DFT results

GGA-PBE predicts that Cd2SeTe (space group P3m1, no. 156) (under biaxial strain of +1.5% in the (0001) plane) has a unit-cell edge length a of 4.600 Å, a cell parameter along the c axis of 7.332 Å, a mass per unit volume of 5.331 g/cm3, a mean NN distance of 2.747 Å, a shortest bond length from Cd to its first coordination sphere of 2.692 Å and a largest Cd–ligand distance in the first coordination shell of 2.873 Å.
optB88-vdW predicts that GeSi2O6 (space group C222, no. 21) (under biaxial strain of +2% in the (100) plane) (remark: doubtful) has a direction-averaged hole mass mh (harmonic mean) of 2.748 m_0.
PET-OMat-S (machine-learned potential) predicts that Mo2VN3 (space group P-6m2, no. 187) has an atomic volume of 9.6 Å3/atom.
HSE06@PBE gives an isolated sheet of InSbSeTe2 a calculated VBM–CBM gap of 1.19 eV.
In experiments on HfO2 (P21/c), the shear modulus is 109.2 GPa (powder, sonic resonance at room temperature). In experiments on HfO2 (monoclinic, P21/c), the Young's modulus is 246 GPa (ceramic, 298 K). PET-OMat-S+D3(BJ) (machine-learned potential) gives HfO2 (space group P42/nmc) a shear modulus (VRH average) of 71.81 GPa, a Hill-averaged Young's modulus of 190.9 GPa, an elastic stiffness c11 of 380.9 GPa, an elastic stiffness c12 of 228.7 GPa, an elastic stiffness c13 of 57.57 GPa and an elastic stiffness c33 of 297.5 GPa.
GGA-PBEsol gives NbBa2AlO6 (space group P4/mmm, no. 123) a K0 of 169 GPa.
revPBE gives CdPt6Li (space group P4/mmm, no. 123) a near-Fermi-level density of states (DOS, window half-width ≈ 0.2 eV) of 0.716 states/eV per atom.
GGA-PBEsol gives CaTaB4C4 (space group P4/m) a near-Fermi-level density of states (DOS, window half-width ≈ 0.2 eV) of 0.151 states/eV per atom.
RPBE predicts that RuSrSe3 (space group Pm-3m, no. 221) has a calculated VBM–CBM gap of 0.00 eV.
EAM (force field) predicts that Ru (under biaxial strain of -0.5% in the (0001) plane) has a strain energy Es of 1.458 meV/atom and a ⟨σ∥⟩ (tension positive) of -3.588 GPa.
HSE predicts that TiSnPb2O6 (space group P4/mmm, no. 123) (pressure: 9 GPa) has a calculated VBM–CBM gap of 3.02 eV.
HSE predicts that a sheet of Cr3CoS4Br4 (+1.2% uniaxial strain along a shortest lattice vector) has a magnetic moment per atom of 0.75 Bohr magnetons per atom.
r²SCAN+rVV10 gives ScGe2SbTe5 (space group P3m1, no. 156) a direction-averaged hole mass mh (harmonic mean) of 0.113 m_0.
PBE+D3(BJ) predicts that MoW2S4Se2 (space group P3m1, no. 156) has a direction-averaged hole mass mh (harmonic mean) of 0.730 m_0.
MACE-MPA-0 (machine-learned potential) gives MoVN2 (space group P63/mmc, no. 194) (under biaxial strain of -1.6% in the (0001) plane) a strain energy Es of 11.17 meV/atom and a ⟨σ∥⟩ (tension positive) of -12.35 GPa.
GGA-PBE gives Bi3K4 (space group Cmcm, no. 63) a near-Fermi-level density of states (DOS, window half-width ≈ 0.4 eV) of 0.401 states/eV per atom.